| Formula | Symmetry | Case | Theory | Remark | Result | experiment |
|---|---|---|---|---|---|---|
| digadolinium carbide (Gd$_2$C) | R$\bar{3}$m | uniaxial strain ∥ [0001]: -2% | HSE06 | - | total magnetic moment per atom 5.2 μ_B/atom | unstrained Gd2C (anti-CdCl2-type layered rhombohedral, R-3m): saturation moment per atom 5.2 μB (single crystal, 2 K, vibrating sample magnetometry) |
| Hf$_2$AuNiCu$_2$In$_2$ | P$\bar{4}$m2 | - | PBEsol | - | frequency of the lowest Γ-point optical mode (negative values denote imaginary frequencies) 49.34 1/cm | - |
| Ca$_3$ScNSb$_2$ | Immm | - | M06-SX | - | calculated band gap 0.6 eV | - |
| Sr3PbH2 | Cmcm | - | PBEsol+D3(BJ) | doubtful: it includes the strain energy of another functional's geometry | heat of formation -0.6 eV/atom | - |
| TaWS$_5$ | C2/c | - | LDA | - | DOS near E$_F$ (about ±0.4 eV) 0.552 states/eV per atom | - |
| W$_3$Si$_5$C$_8$ | P3m1 | - | MGGAC | - | DOS near E$_F$ (about ±0.4 eV) 0.298 states/eV per atom | - |
| Fe$_6$PtPd | Cm | - | MACE-MPA-0 (machine-learned potential) | - | G$_{VRH}$ 41.25 GPa; isotropic Young's modulus in the Voigt–Reuss–Hill (VRH) scheme 113.5 GPa; highest Gamma-point phonon wavenumber of the calculated cell 208.6 1/cm; total energy with respect to the P4/mmm-ordered phase -0.074 meV atom⁻¹; Poisson's ratio ν$_H$ in the Hill approximation 0.376; v$_L$ (polycrystal) 4.523 km s⁻¹ | - |
| MnAl2PbO6 | R3 | - | PBEsol | not the ground state | total magnetic moment per atom 0.3 μ_B/atom | - |
| KBiZr2O6 | R3 | - | DSH | - | calculated min. direct gap 5.837 eV; median optical excitation energy 9.203 eV | - |
| Na$_4$Ag$_2$I$_5$Cl | C2/m | - | SevenNet-l3i5 (machine-learned potential) | - | mean atomic volume 32 Å^3/atom | - |
| HoTeH | P$\bar{6}$m2 | - | r2SCAN | not the ground state | DOS near E$_F$ (about ±0.2 eV) 1.768 states/eV per atom; mean magnitude of the group velocity on the Fermi surface 0.672 10⁵ m/s; near-E$_F$ spin polarization -87.59 %; maximum atom-resolved spin moment 3.743 μB | - |
| NbW5Mo | Fmm2 | +1.5% biaxial strain in the (001) plane | PBEsol | - | mean atomic volume 16 Å^3/atom | - |